Simulation summary

## orthorhombic AgCuNiSn (Pmn21), (1 0 0) surface, 4.5 Å thick film
r²SCAN results
remark: doubtful
density of states within about 0.2 eV of the Fermi level: 0.610 states/eV per atom

## 3R-MoSe2 (R3m), 2D form, 1 monolayer
r²SCAN+rVV10 results
calculated smallest direct gap: 1.567 eV
observed: bulk MoSe2 (P63/mmc): smallest direct gap = 1.47 eV (single crystal, optical absorption)